First-principles data

Compound & Space group & System & measured & Functional & Remark & Result \\
\hline
RbPd2S2 & I4/mmm & - & - & r²SCAN & - & ρ_calc 5.38 g/cm³; formation energy ΔE_cp relative to the most competing phases 247 meV atom⁻¹; cohesion energy 3.50 eV/atom; D(E_F) 0.97 per eV per atom \\
TiRh & P4/mmm & (111) surface & - & r2SCAN+rVV10 & - & γ_surf 2.35 J m⁻² \\
FeCo2Sn3 & Cmmm & - & - & r²SCAN & - & maximum local moment m_max 2.79 Bohr magnetons; spontaneous magnetization 0.00 T; unsigned degree of spin polarisation at E_F 0.0 %; lowest energy among non-FM spin configurations, referenced to FM -17 meV per magnetic atom \\
δ-YH2 & Fm-3m & (3 3 1) slab & - & r2SCAN+rVV10 & - & workfunction 2.09 eV \\
GaSbO4 & P-421m & (110) surface & - & HSE06, with the vacuum from r2SCAN+rVV10 & - & HSE06 ionization potential 9.05 eV; HSE06 electron affinity of the most stable surface 6.40 eV \\
Ir5Ga & P63/mcm & (10-10) slab & - & r²SCAN & - & γ_surf 2.36 J m⁻² \\
Ni2Si & P-62m & - & Ni2Si (Pnma): formation enthalpy -132 kJ/mol & r²SCAN & - & E_f -0.53 eV/atom \\
Si: the Si(001) surface with 4 Cl added and 2 Si removed, structure e7b56e & - & - & - & our DFT code (PBEsol) & - & net change in energy since the start -0.61 eV \\
PbOF & C2/c & - & - & optB86b-vdW & - & volume 15.2 Å^3/atom \\
Sn17BSe35F & Cm & - & - & r2SCAN+rVV10 & - & calculated band gap 0.44 eV \\
CaSnSe2 & R-3m & - & - & r2SCAN+rVV10 & - & magnetic moment 0.00 μB per atom \\
RbKPtGe & P3m1 & - & - & r2SCAN+rVV10 & - & magnetic moment 0.00 μB per atom \\
1T-TaS2 & P-3m1 & - & TaS2 (Fmm2): volume 35.06 Å³/atom (diffraction) & rev-vdW-DF2 & - & volume 19.1 Å^3/atom \\
AgBiCr2O8 & I-4 & - & - & r2SCAN+rVV10 & - & E_f -1.58 eV/atom \\
GaCl & Cmcm & - & - & r2SCAN+rVV10 & - & volume 23.6 Å^3/atom \\
K2Ta3Se6 & P-62m & - & - & PBE & - & E_f -0.97 eV/atom \\
Al2O3: the α-Al2O3(0001) surface with 2 Cl and 2 H added, structure 3c3712 & - & - & - & our DFT code (PBEsol) & - & net change in energy since the start 1.76 eV \\
Ni9Cd2B9 & Cmcm & - & - & r²SCAN & - & magnetic moment 0.00 μB per atom \\
Sr2ThP2 & P-3m1 & - & - & r2SCAN+rVV10 & - & E_f -1.30 eV/atom \\
ZrS2Br2 & P-1 & - & - & HSE06+D3 & - & calculated band gap 2.21 eV \\
Sr & Fm-3m & (1 1 0) slab & Sr (Fm-3m): work function 2.76 eV & r²SCAN & - & workfunction 2.59 eV \\
AlN doped to 10^16.2 cm⁻³ with magnesium, grown at 1250 °C in 10^0 bar of hydrogen with the anion chemical potential a fraction 1 of the way from the anion-poor to the anion-rich limit, and subsequently annealed at 850 °C & - & - & - & VASP (PBEsol with hybrid band edges) & hydrogen from H2 or its compound with the anion, whichever gives it the lower chemical potential & acceptor ionization energy 1.22 eV \\
Sr2GaSbO6 & I4/m & - & - & rev-vdW-DF2 & - & calculated smallest valence-to-conduction band separation at the same k-point 1.48 eV \\
Ca3Pd4Si4 & I4/mmm & (0 0 1) slab & - & r²SCAN & - & γ_surf 0.55 J m⁻² \\